First-principles data

Formula & Space group & System & experiment & Functional & Calculated minimum direct band gap [eV] \\
\hline
Sn3Ge3N8 & Pm & - & - & HSE03 & 1.862 \\
ScBi2AlO6 & R3 & - & - & HSE03 & 2.524 \\
LiBiTi2O6 & P4/mmm & fixed LiBiSn2O6 cell & - & r2SCAN & 2.361 \\
Cd2ZnS2Se & P3m1 & +3.6% strain along [11-20], no Poisson relaxation & - & HSE06@PBE & 1.756 \\
Ba2TiSnO6 & Fm-3m & - & - & r²SCAN0 & 5.816 \\
GaAlO3 & Cm & - & GaAlO3 (alloy, R-3c): band gap = 6.45 eV (film, XPS energy-loss onset) & rSCAN & 4.035 \\
SnGeO4 & I-4m2 & +2.4% uniaxial strain along [001] & - & GW (G0W0@PBE) & 2.882 \\
Mg4SeTe3 & Cm & - & - & B3LYP & 3.278 \\
Cd2SeTe & P3m1 & at a pressure of 4 GPa & - & LDA & 0.171 \\
CsSbF6 (caesium hexafluoroantimonate) & R-3 & - & - & PBE+D3(BJ) & 5.561 \\
CdMgTe2 & P3m1 & -0.8% biaxial strain in the (0001) plane & - & HSE06@PBE & 2.132 \\
Ca4PBiO & I4mm & fixed Ca4AsBiO cell & - & PBE & 1.224 \\
ScAlN2 & P4/mmm & +3% isotropic strain within the (100) plane & - & PW91 & 0.626 \\
LaYO3 (lanthanum yttriate) & P3m1 & +1.5% strain along [0001], no Poisson relaxation & - & SCAN & 4.894 \\
SnGeO2 & P4/nmm & - & - & HSE06 & 1.696 \\
GeSi2O6 & C222 & +1% isotropic strain within the (100) plane & - & HSE06@PBE & 6.292 \\
MgGa2GeN4 & Pmm2 & +1% isotropic strain within the (001) plane & - & HSE06@PBE & 2.368 \\
GaAl3O6 & R-3 & +3% strain along [0001], no Poisson relaxation & GaAl3O6 (alloy, R-3c): band gap = 7.88 eV (film, XPS energy-loss onset) & PBE0@PBE & 6.825 \\
WMoS2Se2 & - & freestanding sheet & - & GFN1-xTB (tight binding) & 1.749 \\
Ga3AlAs4 & P3m1 & +3.6% uniaxial deformation along [0001] & Ga0.75Al0.25As (alloy, F-43m): band gap = 1.81 eV (film, 300 K, direct, reflectivity) & PBEsol & 0.298 \\
MgZn3S3Te & P3m1 & +3% strain along [11-20], no Poisson relaxation & - & HSE06 & 1.258 \\
InGa2N3 & P6_3mc & -1.5% isotropic strain within the (0001) plane & - & HSE06@PBE & 1.495 \\
orthorhombic cesium lead tribromide & - & - & - & PBE0@PBE & 4.499 \\
GeTiO4 & Cmmm & - & - & rSCAN & 1.602 \\